We ran HSE06 hybrid DFT on Cu₃VSeS₃ (space group Cmc2₁) and found that its calculated band gap is 1.90 eV.
When HfTeSe (space group P63mc) is calculated with r2SCAN+rVV10 (remark: without spin-orbit coupling), the calculated band gap is 0.09 eV.
We ran G0W0 with spin-orbit coupling on MoTeSe (space group Pm) and found that its calculated band gap is 1.20 eV.
When LiMgScWN4 (space group Pc) is calculated with HSE06 hybrid DFT, the calculated band gap is 3.24 eV.
When Ca₃Mg₂Cu₂As₄ (space group P3̄m1) is calculated with HSE06 hybrid DFT, the calculated band gap is 0.93 eV.
When strontium dioxide (space group C2/c) is calculated with HSE06 hybrid DFT, the calculated band gap is 5.15 eV.
When Hg₂AsF₆ (space group P321) is calculated with HSE06 hybrid DFT, the calculated band gap is 2.37 eV.
We ran r2SCANh on Li2HfTiRh2GeSi (space group R3m) and found that its calculated band gap is 2.00 eV.
We ran HSE06+D3 on PtGa2Te4 (space group I4/m) and found that its calculated band gap is 1.16 eV.
When Cs₂SnTe₃ (space group P1̄) is calculated with HSE06 hybrid DFT, the calculated band gap is 1.96 eV.
We ran HSE06 hybrid DFT on Si₂(CN₂)N₂ (space group Aea2) and found that its calculated band gap is 5.77 eV.
When TaNbO₅ (space group P1̄) is calculated with DD-r2SCANH with spin-orbit coupling, the calculated band gap is 4.85 eV.
We ran HSE06 hybrid DFT on Be₄GeTe₅ (space group P3m1) and found that its calculated band gap is 1.61 eV.
We ran r2SCAN+rVV10 on Na₂Pb₂Te₃ (space group R3̄m) and found that its calculated band gap is 1.45 eV.
When ZnInSbTe (space group Cc) is calculated with evGW0, the calculated band gap is 1.19 eV.
We ran r2SCAN meta-GGA on TiCo₄BeGa₂ (space group P4/mmm) and found that its calculated band gap is 0.00 eV.
In experiments on Al0.8In0.2N (alloy, P63mc), the band gap is 4.24 eV (film, along c, 300 K, spectroscopic ellipsometry). We ran HSE06 hybrid DFT on InAl₄N₅ (space group P2₁) and found that its calculated band gap is 4.20 eV.
When LiCa₃Y₄Ir₁₆ (space group P4̄3m) is calculated with r2SCAN meta-GGA, the calculated band gap is 0.00 eV.
We ran r2SCAN+U+rVV10 on KMnZrF₇ (space group C2/m) and found that its calculated band gap is 4.76 eV.
When WReIrB₆ (space group Ama2) is calculated with HSE06 hybrid DFT, the calculated band gap is 0.00 eV.
When Li₂BiSbS₄ (space group P2/m) is calculated with HSE06 hybrid DFT, the calculated band gap is 1.67 eV.
We ran HSE06 hybrid DFT on SbBrF₂ (space group Cmc2₁) and found that its calculated band gap is 4.80 eV.
When CrKr₂F₁₀ (space group R3̄m) is calculated with HSE06 hybrid DFT, the calculated band gap is 2.25 eV.
We ran HSE06 hybrid DFT on CaZn2TiTaN5 (space group Cc) and found that its calculated band gap is 3.45 eV.
We ran HSE06 hybrid DFT on LaBiO₂Se (space group Cmcm) and found that its calculated band gap is 2.71 eV.
Experimentally, As2SeS2 (amorphous) has an optical gap of 1.79 eV (298 K, photon energy where absorption coefficient is about 8 cm-1, optical transmission). We ran DD-r2SCANH with spin-orbit coupling on As2SeS2 (space group C2/c) and found that its calculated band gap is 2.47 eV.
When Mg₄ZrN₄ (space group Cmcm) is calculated with HSE06 hybrid DFT, the calculated band gap is 2.85 eV.
We ran HSEsol on Sc2Au3Sb3 (space group Imm2) and found that its calculated band gap is 0.32 eV.
We ran B3LYP on Li₂Ti₃Pd₂AuInAl₂ (space group Imm2) and found that its calculated band gap is 1.38 eV.
We ran DD-RSH-CAM with spin-orbit coupling on Sr₂AuScO₄ (space group I4/mcm) and found that its calculated band gap is 3.96 eV.
When Cd₂Te₃O₈ (space group P1) is calculated with HSE06 hybrid DFT, the calculated band gap is 4.59 eV.
When GeNb2O6 (space group Pbcn) is calculated with HSE06 hybrid DFT, the calculated band gap is 3.21 eV.